compound, space group, functional, remark, result, measured
triclinic SrCoMnThO6, P-1, r2SCAN+U, -, largest atomic moment 2.78 μB; magnetisation 0.59 T; lead of parallel spins over the best other order 22 meV per magnetic atom, -
CsMnTe2, I-4m2, r2SCAN, -, largest atomic moment 4.18 μB; magnetisation 0.31 T; size of the spin polarisation at Fermi level 100 %; lead of parallel spins over the best other order 26 meV per magnetic atom, -
Zr2Fe3Co, R-3m, PBE, -, largest atomic moment 1.63 μB; magnetisation 0.00 T; size of the spin polarisation at Fermi level 0.0 %; lead of parallel spins over the best other order -3 meV per magnetic atom, -
MnFeAlB2, Cmcm, r2SCAN, -, largest atomic moment 1.79 μB; magnetisation 0.00 T; size of the spin polarisation at Fermi level 0.0 %; lead of parallel spins over the best other order -82 meV per magnetic atom, -
monoclinic MgMn2P2, P21/m, r2SCAN+rVV10, -, largest atomic moment 4.06 μB; magnetisation 0.00 T; lead of parallel spins over the best other order -345 meV per magnetic atom, -
cubic CoRh2Se4, Fd-3m, r2SCAN, -, largest atomic moment 2.11 μB; magnetisation 0.00 T; lead of parallel spins over the best other order -133 meV per magnetic atom, -
Mn2NiAuSb2, R3m, r2SCAN, -, largest atomic moment 4.13 μB; magnetisation 0.90 T; size of the spin polarisation at Fermi level 81 %; lead of parallel spins over the best other order 92 meV per magnetic atom, -
orthorhombic vanadous chloride, Pmmn, r2SCAN+rVV10, -, largest atomic moment 2.33 μB; magnetisation 0.00 T; lead of parallel spins over the best other order -124 meV per magnetic atom, -
RbCr(SO4)2, C2/m, r2SCAN, -, largest atomic moment 2.38 μB; magnetisation 0.00 T; lead of parallel spins over the best other order -7.8 meV per magnetic atom, "RbCr(SO4)2 (P-3): saturation moment per atom = 0.25 μB (powder, 1.8 K, magnetisation against field)"
orthorhombic VN2Br2, Immm, r2SCAN+rVV10, -, largest atomic moment 1.82 μB; magnetisation 0.00 T; lead of parallel spins over the best other order -131 meV per magnetic atom, -
Ti3FeB5, Cmcm, r2SCAN, the magnetic order is undecided, largest atomic moment 2.63 μB; magnetisation 0.00 T; size of the spin polarisation at Fermi level 0.0 %; lead of parallel spins over the best other order -1 meV per magnetic atom, -
Sc2AgAl3, P63/mmc, r2SCAN, -, largest atomic moment 0.11 μB; magnetisation 0.04 T; size of the spin polarisation at Fermi level 15 %; lead of parallel spins over the best other order 0.6 meV per magnetic atom, -
triclinic Cs2RbVCl6, P-1, r2SCAN+U, -, largest atomic moment 1.76 μB; magnetisation 0.07 T; lead of parallel spins over the best other order 0.0 meV per magnetic atom, -
cubic Ti6Co8Ni8Si7, Fm-3m, r2SCAN, -, largest atomic moment 0.54 μB; lead of parallel spins over the best other order -7.5 meV per magnetic atom, -
monoclinic KVTcO5, P21/m, r2SCAN+U, -, largest atomic moment 1.21 μB; magnetisation 0.00 T; lead of parallel spins over the best other order -316 meV per magnetic atom, -
tetragonal LiFe5S8, P-42m, r2SCAN, -, largest atomic moment 3.50 μB; magnetisation 0.20 T; lead of parallel spins over the best other order -524.5 meV per magnetic atom, -
CsFe2F7, P4/mbm, r2SCAN+U, -, largest atomic moment 4.03 μB; magnetisation 0.00 T; lead of parallel spins over the best other order -123.1 meV per magnetic atom, -
rhombohedral Cr4Fe5Ge2, R-3m, PBEsol, -, largest atomic moment 1.39 μB; magnetisation 0.34 T; size of the spin polarisation at Fermi level 32 %; lead of parallel spins over the best other order 18 meV per magnetic atom, -
tetragonal barium cobalt orthosilicate, I-4, r2SCAN+U, the magnetic order is undecided, largest atomic moment 2.52 μB; magnetisation 0.30 T; lead of parallel spins over the best other order -0.1 meV per magnetic atom, -
monoclinic ordered Na0.5Li0.5MnO2, C2/m, r2SCAN+rVV10, -, largest atomic moment 3.18 μB; magnetisation 0.00 T; lead of parallel spins over the best other order -80.7 meV per magnetic atom, -
orthorhombic chromium antimonate, Cmmm, PBE, -, largest atomic moment 2.33 μB; magnetisation 0.00 T; lead of parallel spins over the best other order -20 meV per magnetic atom, -
rhombohedral BaTi6S8, R-3, PBE, -, largest atomic moment 0.34 μB; magnetisation 0.11 T; size of the spin polarisation at Fermi level 69 %; lead of parallel spins over the best other order 12 meV per magnetic atom, -
tetragonal Ta2MnFe, P4/mmm, r2SCAN, -, largest atomic moment 1.51 μB; magnetisation 0.18 T; size of the spin polarisation at Fermi level 61 %; lead of parallel spins over the best other order 33 meV per magnetic atom, -
monoclinic LiNiF4, P2, r2SCAN+U, the magnetic order is undecided, largest atomic moment 1.71 μB; magnetisation 0.00 T; lead of parallel spins over the best other order 0.0 meV per magnetic atom, -